Simulation summary

When SrSF (Cmce, #64) is calculated with r²SCAN, the calculated band gap is 2.00 eV. When Bi3TiSbO9 (P2_1, #4) is calculated with r²SCAN, the calculated band gap is 3.40 eV. In the lab, CoSbS (pararammelsbergite type, Pbca) shows a band gap of 0.5 eV (thermal gap, from data above 600 K, resistivity vs temperature). We ran r²SCAN on CoSbS (P213) and found that its calculated band gap is 0.81 eV. As measured, MgZnO2 (alloy, P63mc) has a band gap of 4.5 eV (film). We ran r²SCAN on MgZnO2 (P3m1) and found that its calculated band gap is 2.49 eV. When Sr2MgF6 (I4/mmm) is calculated with r²SCAN, the calculated band gap is 7.68 eV. Experimentally, LiAlSe2 (Pna21) has a band gap of 3.6 eV (powder, optical band gap). We ran r²SCAN on LiAlSe2 (lithium aluminum diselenide) (Pna2_1, #33) and found that its calculated band gap is 3.81 eV. We ran r²SCAN on BaZnSi3O8 (P-1) and found that its calculated band gap is 4.80 eV. When RbCaH3 (rubidium calcium hydride) (Pm-3m, #221) is calculated with r²SCAN, the calculated band gap is 3.77 eV.